Calculated properties

- Fr2BaSrF6 (#225), -1% isotropic strain within the (111) plane: HSE06+BSE index of refraction n at a wavelength of 589 nm accounting for electron-hole attraction 1.569
- MgSe (magnesium selenide) (#136): G0W0+BSE index of refraction n at a wavelength of 589 nm accounting for electron-hole attraction 2.188 [experiment: MgSe (phase not stated): refractive index 2.42 (at 589 nm)]
- cotunnite (plumbous chloride) (#62): HSE06+BSE index of refraction n at a wavelength of 589 nm accounting for electron-hole attraction 2.484 [experiment: refractive index 2.199 (cotunnite, at 589 nm)]
- NaCl-type baria: HSE06+BSE index of refraction n at a wavelength of 589 nm accounting for electron-hole attraction 2.165 [experiment: refractive index 1.98 (at 589.3 nm, 293 K)]
- Sr2GaO3H (#107): HSE06+BSE index of refraction n at a wavelength of 589 nm accounting for electron-hole attraction 2.097
- LuInP2O8 (#119): HSE06+BSE index of refraction n at a wavelength of 589 nm accounting for electron-hole attraction 1.866
- Sc3GaO6 (#36), P = 12 GPa: HSE06+BSE index of refraction n at a wavelength of 589 nm accounting for electron-hole attraction 2.168
- chalcopyrite beryllium silicon nitride (#122), +1.5% equibiaxial strain in (100), other strain components zero: HSE06+BSE index of refraction n at a wavelength of 589 nm accounting for electron-hole attraction 2.187
- FrKI2 (#166): HSE06+BSE index of refraction n at a wavelength of 589 nm accounting for electron-hole attraction 1.935
- tetragonal lead(II) titanate (#99), [110] axis strained uniaxially by +0.75%: HSE06+BSE index of refraction n at a wavelength of 589 nm accounting for electron-hole attraction 2.671 [experiment: unstrained PbTiO3 (P4mm): refractive index 2.668 (ceramic, at 633 nm, 300 K, ellipsometry)]
- KInO2 (#164): HSE06+BSE index of refraction n at a wavelength of 589 nm accounting for electron-hole attraction 2.035
- NiAs-type magnesium monoxide (#194): HSE06+BSE index of refraction n at a wavelength of 589 nm accounting for electron-hole attraction 1.804 [experiment: MgO (Fm-3m): refractive index 1.66 (at 4300 nm, 298 K)]